Computed values

According to r2SCAN meta-GGA, Mg<sub>2</sub>Cu<sub>3</sub>Zn [P4<sub>3</sub>32, No. 212] has an enthalpy of formation of -0.18 eV/atom.
At the r2SCAN+rVV10 level, ordered AgSe<sub>0.5</sub>S<sub>0.5</sub> [P-4m2, No. 115] shows a cell volume per atom of 23.5 Å^3/atom.
At the Meep, on r2SCAN+rVV10 with the gap of HSE06 level, orthorhombic Bi<sub>2</sub>SiO<sub>5</sub> [Cmc2<sub>1</sub>, No. 36] shows a polarization extinction ratio (PER) of the wire grid at 193 nm of 38.2 dB and a transmission of the wire grid at 193 nm of 20 %.
At the r2SCAN+rVV10 level, the spinel AgIn<sub>5</sub>S<sub>8</sub> (310) surface (remark: perhaps lowered by a distortion) shows a surface energy γ of 0.65 J/m2.
According to r2SCAN meta-GGA, Ta<sub>6</sub>O [P-1, No. 2] has a bulk modulus B<sub>0</sub> of 227 GPa.
According to r2SCAN+rVV10, Cs<sub>3</sub>SnPTe<sub>2</sub> [P2<sub>1</sub>/c, No. 14] has a bulk modulus B<sub>0</sub> of 12 GPa.
According to r2SCAN+rVV10, Ge<sub>3</sub>Te<sub>2</sub>Se [Cm, No. 8] has an enthalpy of formation of -0.09 eV/atom.
At the r2SCAN meta-GGA level, GeSi<sub>2</sub>O<sub>6</sub> [C2/c, No. 15] shows an enthalpy of formation of -2.59 eV/atom.
According to r2SCAN meta-GGA, CuPb2 [P42/mnm] has a magnetic moment per atom of 0.00 μB/atom.
According to r2SCAN meta-GGA, D022 TaPt3 [I4/mmm] has a G of 118 GPa and an E-modulus of 311 GPa.
At the DD-r2SCANH with spin-orbit coupling level, Ca<sub>4</sub>ZrTi<sub>3</sub>Si<sub>4</sub>O<sub>20</sub> [P-1, No. 2] shows a computed band gap of 6.06 eV.
According to r2SCAN meta-GGA, BaCd<sub>4</sub>Al<sub>2</sub> [I4/mmm, No. 139] has a magnetic moment per atom of 0.00 μB/atom.
According to r2SCAN meta-GGA, ThZr3O8 [P-42m] has a cell volume per atom of 12.3 Å^3/atom.
According to Boltzmann equation in PET-MAD, on a structure that the potential relaxed and DFT didn't, MgV<sub>2</sub>O<sub>6</sub> [C2/m, No. 12] (temperature: 300) has a MLIP-BTE ⟨κ<sub>lat</sub>⟩ at 300 K of 4.57 W/(m K), a maximum directional lattice thermal conductivity κ<sub>lat</sub> at T = 300 K (BTE with MLIP force constants) of 6.23 W/(m K), a phonon thermal conductivity κ<sub>ph</sub> in the direction where it is lowest, from the Boltzmann equation with an ML potential at 300 K of 3.19 W/(m K), an anisotropy factor κ<sub>lat</sub>(max)/κ<sub>lat</sub>(min) at T = 300 K from the BTE with MLIP force constants of 1.95, an isotopically pure mean κ<sub>L</sub> at 300 K (MLIP, BTE) of 4.58 W/(m K) and a phonon ⟨Γ/ω⟩ at 300 K (MLIP, BTE) of 3.82 %.
According to HSE06 hybrid DFT, Ga<sub>4</sub>Si<sub>3</sub>O<sub>12</sub> [I-42d, No. 122] has a computed minimum direct band gap of 5.95 eV and a computed E<sub>g</sub>^SOC of 5.81 eV.
At the phonons at Γ and the response to a field (r2SCAN) level, BiAlTe [Pnma, No. 62] (temperature: 600, bands: hse06, carriers: electrons, doping: 19) shows a static permittivity entered in the AMSET transport calculation of 12.6 and an effective polar optical phonon energy ħω_po of 29 meV.
At the HSE06, on the structure from r2SCAN+D4 level, 2H-MoSe<sub>2</sub> shows an ε<sub>∞</sub> (HSE06) of 12.44. Experimentally, MoSe2 (P63/mmc) has an electronic permittivity of 17.1 (2H, in the basal plane, infrared reflectivity).
At the r2SCAN+rVV10 level, AgBi<sub>5</sub>Te<sub>2</sub> [R-3m, No. 166] shows a bulk modulus B<sub>0</sub> of 37 GPa.
According to r2SCAN+rVV10, CuSbTeSe [Pnma] has a computed band gap of 0.56 eV.
At the r2SCAN meta-GGA level, Mg<sub>2</sub>GaAsN<sub>4</sub> [I-4, No. 82] shows a bulk modulus B<sub>0</sub> of 158 GPa.
At the r2SCAN+rVV10 level, TeS<sub>2</sub>O<sub>8</sub> [C2, No. 5] shows a crystal density of 3.65 g/cc, an energy above the convex hull of competing phases of 30 meV/atom and a cohesion energy of 4.06 eV/atom.
According to r2SCAN+U+rVV10, VF<sub>2</sub> [P-3m1, No. 164] has a cell volume per atom of 12.2 Å^3/atom. In the lab, VF2 (P42/mnm) shows a volume of 12.44 Å³/atom (diffraction).
According to harmonic phonons (r2SCAN, with PBEsol+U's Born charges), LaSc2CrTe6 [Cmc21] has a r2SCAN-calculated lowest optical vibrational frequency at Γ (minus sign for imaginary modes) of 29 cm-1, a max. phonon frequency at q = 0 (r2SCAN, without NAC) of 247 cm-1, a lowest r2SCAN phonon frequency at zone-boundary points q = G/2 (negative if imaginary) of 20 cm-1, a largest imaginary phonon frequency (r2SCAN, given as negative, 0 if none) of 0 cm-1, a r²SCAN maximum phonon frequency ω<sub>max</sub> of 247 cm-1 and an avg. phonon freq. (DFT, r2SCAN) of 123 cm-1.
According to DFT (PBEsol), Ti<sub>2</sub>GaB<sub>2</sub> [P-6m2, No. 187] has a G of 137 GPa and an E-modulus of 324 GPa.
At the r2SCAN meta-GGA level, Li3Sc2Al15 [R-3m] shows a crystal density of 2.58 g/cc, an energy above the convex hull of competing phases of 13 meV/atom, a cohesion energy of 3.57 eV/atom and a N(E<sub>F</sub>) of 0.27 per eV per atom.
At the r2SCAN meta-GGA level, AlB2-type TaB<sub>2</sub> [P6/mmm, No. 191] shows a bulk modulus B<sub>0</sub> of 317 GPa. In the lab, it shows a bulk modulus of 336.3 GPa (AlB2-type hexagonal, powder, equation of state from high-pressure X-ray diffraction).
At the HSE06 hybrid DFT level, Aurivillius-phase CaBi<sub>4</sub>Ti<sub>4</sub>O<sub>15</sub> [Cmc2<sub>1</sub>, No. 36] shows a computed band gap of 3.98 eV. As measured, it has a band gap of 3.36 eV.
According to HSE06 hybrid DFT, AcTaO<sub>4</sub> [I4<sub>1</sub>/a, No. 88] has a computed minimum direct band gap of 6.58 eV.
According to r2SCAN+rVV10, the Ta<sub>2</sub>WSb (211) surface [P4<sub>2</sub>/mmc, No. 131] has a surface energy γ of 2.31 J/m2.
At the r2SCAN meta-GGA level, YMnC<sub>2</sub> [Cmcm, No. 63] shows a crystal density of 5.74 g/cc, an energy above the convex hull of competing phases of 10 meV/atom, a cohesion energy of 5.99 eV/atom and a N(E<sub>F</sub>) of 0.18 per eV per atom.
At the r2SCAN+U level, Pb<sub>2</sub>MoO<sub>4</sub> [Pc, No. 7] shows an enthalpy of formation of -1.58 eV/atom.
At the r2SCAN meta-GGA level, RbBiMo<sub>2</sub>O<sub>8</sub> [P-3m1, No. 164] shows a G of 11 GPa and an E-modulus of 29 GPa.